First-principles data

crystal	space group	system	lab value	functional	remark	result
ordered CrICl0.5Br1.5	-	freestanding sheet	-	MS2	-	largest on-site spin moment 2.756 μB
Au2Bi2InSn	R3m, no. 160	-	-	SevenNet-0 (machine-learned potential)	-	volume 28.0 Å3/atom
cobalt triantimonide	Im-3, no. 204	nickel substituting for cobalt, 12.5% Ni	-	DFT (LDA)	doubtful	net spin magnetization integrated over the cell 0.000 μB; largest on-site spin moment 0.000 μB
WSiGe	Cmmm	Ga substituting for Si, 1 in 12	-	DFT (LDA)	-	unit-cell edge length a 4.581 Å; unit-cell edge length b 7.973 Å; unit cell dimension c 4.577 Å; mean dopant–neighbour distance over the 10 closest atoms 2.671 Å; relative variation of the volume per atom 0.377 %
ordered In0.5Ga0.5Se0.5Te0.5	-	freestanding sheet	-	DFT-PBE	doubtful	E_vac − E_VBM 5.05 eV
ordered Hf0.2Zr0.8N	I4/m, no. 87	carbon substituting for nitrogen (next to 2 Hf and 4 Zr), 1 in 20	-	MACE-MPA-0 (machine-learned potential)	-	substitutional energy 1.24 eV
21R-silicon carbide	R3m, no. 160	gallium substituting for silicon (site 1 of 7), 14.3% Ga	-	SCAN	doubtful	net spin magnetization integrated over the cell 0.152 μB; largest on-site spin moment 0.076 μB
N3NbTaV	P3, no. 143	-	-	DFT-r2SCAN	-	density of states within about 0.4 eV of the Fermi energy 0.197 states/eV per atom
Sb2Se2Te	R-3m	sheet, 2 layers	-	PBE+D3(BJ)	-	CBM depth below vacuum 4.62 eV
AlTh2	-	(101) surface slab, about 11 Å thick	-	DFT-PBEsol	-	unit-cell edge length a 7.600 Å; unit-cell edge length b 9.451 Å; mean nearest-neighbor separation 3.029 Å; height difference Δz between the highest and lowest atoms 9.533 Å
alpha-cristobalite-like carbon dioxide	-	(100)-oriented surface, 8.2 Å film	-	HSE06@PBE	-	E_vac − E_VBM 10.79 eV
Ge2HfN4O2Si	P1, no. 1	-	-	HSEsol	-	calculated band-gap energy 4.20 eV
C8TaTi6W	P2/m, no. 10	-	-	DFT-PBEsol	-	mean W–neighbor distance (6 nearest neighbors) 2.164 Å; mean Ta–neighbor distance (6 nearest neighbors) 2.181 Å
ordered Hf0.75Zr0.25O2	P-4m2, no. 115	neutral hafnium vacancy (site 2 of 2), 48-atom cell	-	DFT-PBEsol	-	net spin magnetization integrated over the cell 4 μB; largest on-site spin moment 0.574 μB
hcp copper	-	(0001)-oriented surface, 4.1 Å film	Cu (Fm-3m): mean surface energy 1.65 J/m² (solid-vapor)	DFT-r2SCAN	-	surface energy per unit area 1.49 J/m^2
HfNTi	Cmmm, no. 65	(010)-oriented surface, 11.2 Å film	-	DFT-PBE	-	WF 3.50 eV
ZrCuSi2	P4/nmm	neutral B interstitial, under -1% of biaxial strain in the (001) plane (on the ordered crystal's own axes), 32-atom cell	-	DFT-PBE	-	displacement d_max of the most displaced host atom 0.286 Å
ordered Hf0.5Zr2.5N4	R-3m, no. 166	-	-	revPBE	-	reciprocal of the direction-averaged inverse hole effective mass 0.638 m₀; ΔE_mix vs. Fd-3m Hf3N4 and Fd-3m Zr3N4 -2.418 meV atom⁻¹
IrO4Ti	P2_1/c, no. 14	-	-	SevenNet-l3i5 (machine-learned potential)	-	softest optical mode frequency at q = 0 (negative if unstable) 35.12 cm-1
CoSiV	Pnma, no. 62	(010)-oriented surface, 3.6 Å film	-	DFT-PBE	doubtful	density of states within about 0.2 eV of the Fermi energy 0.919 states/eV per atom
tin monoxide	Pmn2_1, no. 31	freestanding sheet, 1 layer	-	rVV10	-	energy of cleavage 0.40 J/m^2
BiCu	P6_3/mmc, no. 194	neutral antisite copper on the bismuth sublattice, 32-atom cell	-	DFT-r2SCAN	-	density of states within about 0.4 eV of the Fermi energy 0.377 states/eV per atom
CoNi3H4	Pm-3m	-	-	LDA (VWN)	-	density of states within about 0.4 eV of the Fermi energy 0.830 states/eV per atom; electron spin polarization in an energy window around E_F -22.39 %; largest on-site spin moment 0.519 μB
Hf3Zr2N5	C2/m	-	-	r2SCAN+rVV10	-	density of states within about 0.4 eV of the Fermi energy 0.304 states/eV per atom
Ba2NbO6Ru	Fm-3m, no. 225	-	-	MACE-MPA-0 (machine-learned potential)	-	incompressibility 157 GPa
wurtzite magnesium oxide	-	(11-20)-oriented surface, 8.3 Å film	bulk MgO (Fm-3m): band gap 7.8 eV	r2SCAN+D4	-	calculated minimum vertical band gap 3.730 eV
CuPt-ordered Ga2AsSb	R3m	(11-20) surface, 4.2 Å film	-	DFT-r2SCAN	-	CBM depth below vacuum 3.81 eV
Si2CGe	P3m1	-	-	PET-OMAD-S (machine-learned potential)	-	formation energy from the elements 0.27 eV per atom
O4TiV	Cmmm, no. 65	-	-	PET-OMat-S (machine-learned potential)	-	volume 10.5 Å3/atom
AsIRh	-	freestanding sheet	-	DFT-PBEsol	-	WF 4.60 eV
CsCl-type AgSc	-	(110)-oriented surface, 14.4 Å film	-	r2SCAN+rVV10	doubtful: it includes the strain energy of another functional's geometry	surface energy per unit area 1.42 J/m^2
Mg6Al2ScGaO12	Pm	-	-	DFT-PBE	doubtful: it includes the strain energy of another functional's geometry	formation energy from the elements -2.57 eV per atom